PBEsol predicts that hexagonal La2PdCuGe2 [#187] has a density of states within about 0.4 eV of the Fermi level of 0.693 states/eV per atom.
LDA gives trigonal Hf6In2N(0001) surface [#164] (5.1 Å slab) (remark: doubtful: it includes the strain energy of another functional's geometry) a surface energy of 1.92 J/m².
LDA+SOC gives cubic ScZrNi2 [#225] a density of states within about 0.2 eV of the Fermi level of 0.906 states/eV per atom and a mean Fermi velocity of 3.697 10⁵ m/s.
r2SCAN gives a neutral Ge vacancy in V6SnGe [Pm-3] (32-atom cell, from the pure elements) a formation energy of 5.24 eV.
r²SCAN+rVV10 predicts that delta′-dititanium nitride (remark: doubtful: it includes the strain energy of another functional's geometry) has a formation energy of -1.50 eV per atom. In experiments on Ti2N (P42/mnm), the formation enthalpy is -397.4 kJ/mol, or -1.373 eV/atom (handbook value quoted as experimental).
HSE06 predicts that tetragonal TaPtZn2(110) surface [#99] (4.0 Å slab) (remark: doubtful: it includes the strain energy of another functional's geometry) has a surface energy of 1.77 J/m².
SevenNet-0 (machine-learned potential) predicts that tetragonal Zn2OS(110) surface [#122] (7.0 Å slab) has a surface energy of 0.51 J/m².
PBEsol gives tetragonal NiAu4Cu5(110) surface [#123] (7.9 Å slab) a surface energy of 1.57 J/m².
HSE06 gives orthorhombic Zr4Ru3Rh [#38] a formation energy of -0.77 eV per atom.
vdW-DF predicts that tetragonal Ti3FeIr2(110) surface [#123] (10.3 Å slab) has a density of states within about 0.2 eV of the Fermi level of 0.905 states/eV per atom.
PBEsol gives cubic Sn4TeSe3 [#221] (remark: doubtful: the cell and its end members may not have kept one structure) an energy of mixing from SnTe and SnSe in the Fm-3m structure of 25.27 meV/atom.
r²SCAN+SOC predicts that monoclinic Y2PtSi(001) surface [#11] (7.3 Å slab) (remark: doubtful: it includes the strain energy of another functional's geometry) has a surface energy of 1.32 J/m².